* monoclinic ordered FeS0.5Se0.5 (No. 11), 2D slab, 1 layer: DFT (LDA) (remark: doubtful: it includes the strain energy of another functional's geometry) enthalpy of formation -0.49 eV per atom
* trigonal ordered Ga0.5Al0.5N (No. 156), neutral vacant nitrogen site (Va(N)) (next to 3 Al and 1 Ga), 32-atom cell: DFT-PBE average outward movement of the atoms coordinating the defect site -0.032 Å, maximum atomic displacement in the host lattice 0.148 Å
* B2 YZn: DFT-PBE atomic volume 22.9 Å^3/atom [measured: volume = 22.56 Å³/atom (diffraction)]
* monoclinic Zr2TiPtSi4 (No. 6), under -2% of biaxial strain in the (001) plane (on the ordered crystal's own axes): DFT-PBEsol unit-cell edge length a 4.974 Å, lattice constant b 3.655 Å, lattice parameter c 7.060 Å
* wurtzite zinc telluride (No. 186), (10-10) face, 11.1 Å film: HSE06@PBE electron affinity χ 3.06 eV [measured: ZnTe (F-43m): electron affinity = 3.5 eV (approximate value)]
* rhombohedral NaLuS2 (sodium lutetium sulfide) (No. 166), (11-20) face, 3.8 Å film: PBE+D3 (remark: doubtful: it includes the strain energy of another functional's geometry) surface energy 0.95 J/m^2
* trigonal Co2NiSi6 (No. 164), (10-10) face, 9.8 Å film: DFT-PBEsol average nearest-neighbor distance 2.271 Å, vertical distance between the film's topmost and bottommost nuclei 8.624 Å, minimum atomic pair distance r_min 2.242 Å
* hexagonal BN (boron nitride) (No. 187), 2D slab, 4 layers: AM05 (remark: doubtful) IP 5.95 eV
* body-centered cubic gold, silver at a substitutional site (Ag(Au)), 1 in 32: DFT-PBE (remark: doubtful) ΔE_sub -0.13 eV
* Cr3Si (Pm-3n): DFT-PBE electronic density of states near the Fermi level (within about 0.4 eV) 0.706 states/eV per atom
* Sc2Ge2Se5 (P-3m1): DFT (LDA) calculated lowest direct bandgap 0.714 eV
* CdHg3Se4 (P-43m): PET-OMAD-S+D3(BJ) (machine-learned potential) modulus of rigidity (Hill average) 12.82 GPa, VRH-averaged elastic modulus E 35.71 GPa, C11 64.17 GPa, C12 51.43 GPa, C44 20.41 GPa, VRH Poisson's ratio 0.393
* cubic Cs2SiF6 (cesium hexafluorosilicate) (No. 225): DFT-PBEsol calculated band gap E_g 7.20 eV
* HgZn5Se6 (Pm), neutral Se vacancy (site 3 of 6), 24-atom cell, from the pure elements: DFT (r2SCAN) formation enthalpy 4.14 eV
* B2 TiRu (Pm-3m): DFT (r2SCAN) electronic density of states near the Fermi level (within about 0.4 eV) 0.246 states/eV per atom
* trigonal NbSSe (No. 164): GFN1-xTB (tight binding) electronic density of states near the Fermi level (within about 0.4 eV) 1.022 states/eV per atom
* triclinic BiSbTe3 (No. 1), neutral vacant bismuth site (Va(Bi)) (site 1 of 3), 30-atom cell: PBE+D3(BJ) average outward movement of the atoms coordinating the defect site -0.017 Å, maximum atomic displacement in the host lattice 0.454 Å
* orthorhombic ordered Cd0.5Zn0.5O (No. 31), (100) face, 6.8 Å film: PBEsol+D3(BJ) electron affinity χ 4.73 eV
* rhombohedral CrF3 (chromium(III) fluoride) (No. 167): PET-OMat-S (machine-learned potential) atomic volume 12.8 Å^3/atom
* monoclinic MoCrSi2 (No. 4), (001) face, 9.4 Å film: PET-OMat-S (machine-learned potential) surface energy 2.14 J/m^2
* trigonal TaNbN (No. 157), oxygen-on-nitrogen substitution (O(N)) (site 2 of 2), 1 in 9: DFT (LDA) (remark: doubtful: it includes the strain energy of another functional's geometry) ΔE_sub -0.13 eV
* SnGe2Si5 (Amm2): PET-OMat-S (machine-learned potential) shear sound speed (polycrystalline) 3.547 km/s, Debye temperature from elastic constants 411.8 K
* PtCu5 (Cmmm), (010) surface, 21.5 Å film: DFT-PBEsol surface energy 1.91 J/m^2
* rhombohedral MgZn4SSe4 (No. 160): DFT-PBEsol wavenumber of the lowest-lying optical phonon at the Brillouin zone centre (negative if imaginary) 33.59 cm⁻¹